{"compound": "wurtzite AlP", "space_group": "P63mc", "system": "(10-10) surface, 13.5 Å film", "method": "HSE", "IP [eV]": 6.16}
{"compound": "BiSbSeTe2", "system": "ultrathin sheet", "method": "GGA-PBE", "remark": "doubtful", "IP [eV]": 5.30}
{"compound": "RbKGeF6", "space_group": "P3m1, #156", "system": "(11-20) slab, 11.7-Å-thick slab", "method": "GGA-PBE", "IP [eV]": 7.85}
{"compound": "chalcopyrite cadmium tin arsenide", "system": "(110) slab, 4.3-Å-thick slab", "method": "HSE", "IP [eV]": 5.65}
{"compound": "lead(II) sulfite", "system": "ultrathin sheet", "method": "GGA-PBEsol", "IP [eV]": 5.76}
{"compound": "BiSbTe3", "space_group": "P21/m, #11", "system": "ultrathin sheet, 1-layer-thick film", "method": "HSE06@PBE", "IP [eV]": 5.30}
{"compound": "In2SeS", "space_group": "P63mc, #186", "system": "ultrathin sheet, 1-layer-thick film", "method": "HSE06@PBE", "remark": "doubtful", "IP [eV]": 6.72}
{"compound": "InGaAlSb3", "space_group": "Cm, #8", "system": "(010) slab, 13.3-Å-thick slab", "method": "r²SCAN", "IP [eV]": 4.82}
{"compound": "lithium zinc phosphide", "system": "(110)-oriented slab, thickness ~8 Å, Cu replacing the outermost Li atoms", "method": "r²SCAN", "IP [eV]": 4.67}
{"compound": "gallium(II) sulfide", "space_group": "R-3m, #166", "system": "ultrathin sheet, 1-layer-thick film", "method": "r2SCAN+D3(BJ)", "IP [eV]": 6.56, "experiment": "GaS (P63/mmc): ionisation energy 6.5 eV (ultraviolet photoemission in ultrahigh vacuum)"}
{"compound": "Bi4Te3S3", "system": "ultrathin sheet", "method": "PBE+rVV10L", "IP [eV]": 5.58}
{"compound": "KO3Cl", "system": "(010)-oriented slab, roughly 11 angstroms thick", "method": "LDA", "IP [eV]": 6.85}
{"compound": "NaCl-type calcium telluride", "system": "(001) slab, 15.7-Å-thick slab", "method": "HSE", "IP [eV]": 5.08}
{"compound": "rock-salt yttrium mononitride", "system": "(001) slab, 12.3-Å-thick slab", "method": "HSE06@PBE", "IP [eV]": 3.95}
{"compound": "TiSnS4", "space_group": "Imma, #74", "system": "(110) slab, 5.0-Å-thick slab", "method": "GGA-PBE", "IP [eV]": 6.00}
{"compound": "GaAl2P2As", "space_group": "Imm2, #44", "system": "(010) slab, 11.7-Å-thick slab", "method": "HSE06@PBE", "IP [eV]": 5.74}